DFT results

Formula  Space group  System  Method  Remark  Result  experiment
ZrSc5AlAs2  Amm2, No. 38  -  PET-MAD-S 1.6 (machine-learned potential)  -  K_0 78 GPa  -
TiAu4  C2/m, No. 12  -  r²SCAN  -  formation energy per atom -0.26 eV per atom  -
Zr2Hf2S7Se  Cm, No. 8  at a pressure of 4 GPa  AM05  doubtful: the gap is so narrow that the bands may be crossed or inverted  computed electronic band gap 0.11 eV  -
UPdSb2  P4/nmm, No. 129  (001) in-plane biaxial strain of +3%, no out-of-plane cell relaxation  HSE06  -  magnetization M 0.00 μB per atom  -
Rh2RuAl4  R3m, No. 160  (0001) in-plane biaxial strain of +2%, no out-of-plane cell relaxation  HSE06  -  computed electronic band gap 0.00 eV  -
NaCuIn2Se4  Fmm2, No. 42  -  Hartree-Fock  -  computed electronic band gap 7.36 eV  -
Mg2HfTiIr2Zn2  P-4m2, No. 115  -  PBEsol  -  density of states within about 0.2 eV of the Fermi energy 0.656 states/eV per atom; VRH shear modulus G 53.59 GPa; modulus of elasticity (Hill average) 143.2 GPa; elastic modulus C11 237.6 GPa; elastic modulus C12 69.70 GPa; elastic modulus C13 128.5 GPa  -
bismuth selenide  Pccn, No. 56  -  SevenNet-0 (machine-learned potential)  -  mean atomic volume 32.5 Å³ per atom  Bi2Se3 (R-3m): volume = 28.38 Å³/atom (diffraction)
CrSn2O6  P42/mnm, No. 136  uniaxial strain ε = -0.8% along [110]  r²SCAN  -  lattice constant a 4.623 Å; c lattice constant 9.422 Å; ρ_calc 6.356 g/cm³; ⟨d_NN⟩ 1.947 Å; minimum first-shell coordination distance d_min of O 1.895 Å; longest O–neighbour distance in the first coordination sphere 2.091 Å  -
ordered MgSe0.8Te0.2  R3m, No. 160  -  PET-MAD-S 1.6 (machine-learned potential)  -  VRH shear modulus G 16.61 GPa; modulus of elasticity (Hill average) 44.32 GPa; elastic modulus C11 71.50 GPa; elastic modulus C12 32.84 GPa; elastic modulus C13 29.08 GPa; elastic modulus C33 76.00 GPa  -
Li4UO5  I4/m, No. 87  +0.75% (001) biaxial strain  PBEsol  -  lowest optical phonon frequency at Γ (imaginary shown as negative) 171.0 cm-1; mean clamped-ion dielectric constant 4.295; n_avg (long-wavelength limit, mean over directions) 2.072; birefringence (n_e − n_o) 0.075  -
InCdGaF6  P312  -  SCAN+rVV10  -  median photon energy of the optical transitions 7.473 eV  -
tin disulfide  R-3m, No. 166  at a pressure of 3 GPa  r2SCAN+D3(BJ)  -  computed electronic band gap 1.45 eV  SnS2 (hexagonal, P-3m1) at ambient pressure: band gap = 2.3 eV
Cr3Re4  I4/mmm, No. 139  -  MS2  -  density of states within about 0.2 eV of the Fermi energy 0.917 states/eV per atom  -
WSeTe  -  sheet  rSCAN  doubtful  ionization energy 4.81 eV  -
Bi2Sb4O8BrCl  I4/mmm  -  LDA  -  computed electronic band gap 0.64 eV  -
Cu5In2Sn2  P-3m1, No. 164  at a pressure of 0.5 GPa  r²SCAN  -  computed electronic band gap 0.00 eV  -
Ti2AuAl  I4/mmm, No. 139  cell parameters taken from Hf2AuAl  LDA  -  density of states within about 0.2 eV of the Fermi energy 1.351 states/eV per atom; average v_F 2.679 10⁵ m/s; maximum atom-resolved spin moment 0.000 Bohr magnetons  -
double perovskite barium iron molybdate  Fm-3m, No. 225  -0.8% (110) biaxial strain  PBEsol  -  density of states within about 0.2 eV of the Fermi energy 0.185 states/eV per atom; spin polarisation near the Fermi level -99.97 %; maximum atom-resolved spin moment 3.688 Bohr magnetons; E(ε) − E(0) 1.727 meV atom⁻¹; average in-plane stress (tensile positive) -2.458 GPa  Ba2FeMoO6 (Fm-3m): ordered moment = 4.1 μB (for Fe, give or take 0.1, at 10 K, by neutron diffraction, on a powder)
ordered GaTe0.5Se0.5  P63mc, No. 186  -  rev-vdW-DF2  -  conduction-band effective mass 0.09 m0  -
Hf2Mn2N  Cmmm, No. 65  cell parameters taken from Hf2Ti2N  PBEsol  -  K_0 55 GPa  -
K2ZrTaN6  P4/mmm, No. 123  ordered, space group P4/mmm, 33% unlike pairs  HSEsol  doubtful: it includes the strain energy of another functional's geometry  energy relative to the ordered Fm-3m structure 23.78 meV atom⁻¹  -
Si4CSn3  Pmm2, No. 25  +2% (001) biaxial strain  PBEsol  -  mean atomic volume 21.9 Å³ per atom  -
YbCuIn5  P4/mmm, No. 123  -  HSE06  4f levels left out  computed electronic band gap 0.00 eV  -